According to r2SCAN, Pd3Ge in Pm-3m (remark: without LO-TO splitting) has an ω<sub>max</sub>(Γ) of 221 1/cm.

According to MACE-MPA-0 (machine-learned potential), Ag<sub>2</sub>PbSiTe<sub>4</sub> in I-42m (remark: without LO-TO splitting) has an ω<sub>max</sub>(Γ) of 289 1/cm.

According to r2SCAN, LuWO<sub>4</sub> in Cmmm (remark: without LO-TO splitting) has an ω<sub>max</sub>(Γ) of 819 1/cm.

According to rVV10, Sb<sub>4</sub>Te<sub>4</sub>SeS in P2/m (remark: without LO-TO splitting) has an ω<sub>max</sub>(Γ) of 171 1/cm.

At the PBEsol level, ScInPbCl<sub>6</sub> in P312 (remark: without LO-TO splitting) shows an ω<sub>max</sub>(Γ) of 270 1/cm.

According to HSE06, Y2TeS in P63/mmc (remark: without LO-TO splitting) has an ω<sub>max</sub>(Γ) of 318 1/cm.

According to GAM, MgLa<sub>2</sub>Y in P4mm (remark: without LO-TO splitting) has an ω<sub>max</sub>(Γ) of 219 1/cm.

At the r2SCAN level, Ga<sub>2</sub>Al<sub>2</sub>BP<sub>5</sub> in R3m (on the lattice of Ga2Al2BAs5) (remark: without LO-TO splitting) shows an ω<sub>max</sub>(Γ) of 664 1/cm.

Measurements on unstrained V2O5 (layered V2O5 (PDF 41-1426), Pmmn) find a highest zone-centre phonon of 996 cm⁻¹ (powder, operando Raman spectroscopy). According to PBEsol, orthorhombic vanadia in Pmmn (+1% biaxial strain in the (001) plane) (remark: without LO-TO splitting) has an ω<sub>max</sub>(Γ) of 1017 1/cm.

At the PBEsol level, Al4Se3S2 in C2/m (on the lattice of In4Se3S2) (remark: without LO-TO splitting) shows an ω<sub>max</sub>(Γ) of 313 1/cm.

According to r2SCAN, Mg<sub>2</sub>Ge<sub>2</sub>PBi<sub>3</sub> in C2 (remark: doubtful: differences from other cells or methods may come from unequal k-meshes, smearings or other settings; without LO-TO splitting) has an ω<sub>max</sub>(Γ) of 348 1/cm.

At the r2SCAN level, PbCd3SeTe3 in Pmm2 (remark: without LO-TO splitting) shows an ω<sub>max</sub>(Γ) of 162 1/cm.